Simulation summary

Compound & Symmetry & Case & Theory & Remark & Result & expt. \\
\hline
CuInW$_{2}$O$_{8}$ & C2/c & - & AM05 & - & volume 12 Å³ per atom & volume 11.68 Å³/atom (diffraction) \\
Sn3In2O6 & I4/mmm & - & hybrid DFT (HSE06) & - & theoretical smallest direct gap 0.902 eV & - \\
InHF$_{2}$ & P4/mmm & ε$_{biax}$ = +1.5% in the (001) plane & HSE06@PBE & - & theoretical smallest direct gap 3.591 eV & - \\
Ti$_{3}$Co$_{3}$GeSi$_{2}$ & P$\bar{6}$2m & - & DFT (LDA) & - & density of states within about 0.2 eV of the Fermi level 0.740 states/eV per atom & - \\
RhCu$_{3}$Al$_{8}$ & C2 & ε$_{biax}$ = +1.2% in the (001) plane & DFT (LDA) & - & volume 14 Å³ per atom & - \\
cubic perovskite cesium lead bromide & - & - & RPBE & - & shear modulus (Hill average) 7.34 GPa; Young's modulus (Hill average) 19.02 GPa; elastic constant C11 33.96 GPa; elastic constant C12 6.36 GPa; elastic constant C44 4.67 GPa & C44 2.45 GPa (at 420 K, by inelastic neutron scattering, on a single crystal); CsPbBr3 (Pnma): Young's modulus 15.8 GPa \\
Al$_{3}$B$_{5}$P$_{8}$ & P3m1 & - & PBE+D3(BJ) & - & density 2.579 g/cm³; mean distance to the nearest neighbour 2.039 Å; lattice constant a 3.246 Å; lattice constant c 27.02 Å; mean distance from the P site to its first shell of neighbours 2.114 Å & - \\
Sr$_{2}$ZrPbO$_{6}$ & Fm$\bar{3}$m & - & DFT (r2SCAN) & - & volume 15 Å³ per atom & - \\
zinc-blende mercury selenide & F$\bar{4}$3m & ε$_{biax}$ = -1.2% in the (001) plane & DFT-PBEsol & - & volume 29 Å³ per atom & unstrained HgSe (F-43m): volume 28.15 Å³/atom (diffraction) \\
InGa$_{5}$NAs$_{5}$ & P3m1 & - & DFT (r2SCAN) & - & density of states within about 0.4 eV of the Fermi level 0.068 states/eV per atom & - \\
RuCo$_{3}$Si$_{8}$ & C2/m & - & GFN1-xTB (tight binding) & - & bulk modulus 162 GPa & - \\
Janus SnSSe & - & - & PBE+D3(BJ) & - & mean electron effective mass 0.32 electron masses & - \\
Li2NbBiO6 & R-3 & - & DFT-PBE & - & volume 12 Å³ per atom & - \\
columbite titanium dioxide & - & - & DFT-PBEsol & - & static dielectric constant 65 & TiO2 (rutile, P42/mnm): static permittivity 100 (static) \\
MgZn$_{6}$O$_{7}$ & Cm & - & RPBE & doubtful: it includes the strain energy of another functional's geometry & formation energy -1.5 eV per atom & - \\
Li8PbO6 & R-3 & -3% biaxial strain in the (11-20) plane, other dimensions held & DFT-PBEsol & - & mean distance to the nearest neighbour 1.892 Å; shortest distance from O to its first shell of neighbours 1.825 Å; longest distance from O to its first shell of neighbours 2.186 Å & - \\
InBSb$_{2}$ & R3m & - & PET-MAD-S 1.6 (machine-learned potential) & - & formation energy 0.3 eV per atom & - \\
MgZn$_{2}$O$_{3}$ & Cm & Cm-type order, 44% pairs of dissimilar atoms & rigid-ion Morse (force field) & - & energy relative to the Cm order with 39% unlike pairs 0.359 meV/atom & - \\
InAlPSb & Pmm2 & ε$_{biax}$ = -1% in the (001) plane & hybrid DFT (HSE06) & - & theoretical smallest direct gap 0.730 eV & - \\
titanium nitride & Fm$\bar{3}$m & in the ScN lattice & DFT-PBE & - & net magnetic moment 0.0 μB per atom & - \\
FeMnB & Ima2 & - & PET-OMat-S (machine-learned potential) & - & lowest optical phonon at the zone centre (negative if imaginary) 189.4 cm⁻¹ & - \\
body-centered cubic niobium & - & - & rev-vdW-DF2 & - & density of states within about 0.2 eV of the Fermi level 1.518 states/eV per atom; mean Fermi velocity 5.643 10⁵ m/s; shear modulus (Hill average) 25.75 GPa; Young's modulus (Hill average) 73.69 GPa; elastic constant C11 254.7 GPa; elastic constant C12 138.1 GPa & shear modulus 37.5 GPa (bcc, polycrystal, 298 K), Young's modulus 104.9 GPa (bcc, polycrystal, 298 K), C11 246 GPa (cubic, single crystal, 298 K), C12 133 GPa (bcc) \\
GeSi$_{3}$ & R3m & - & GFN1-xTB (tight binding) & without LO-TO splitting & highest zone-center phonon frequency 443 cm⁻¹ & Si0.75Ge0.25 (diamond-type random alloy, Fd-3m): highest zone-centre phonon 502 cm⁻¹ (film, 300 K, Raman scattering) \\
L1₂-ordered Pt$_{3}$Ag & - & ε$_{biax}$ = +0.5% in the (110) plane & DFT-PBEsol & - & volume 15 Å³ per atom & unstrained Pt3Ag (Pm-3m): volume 14.83 Å³/atom (diffraction) \\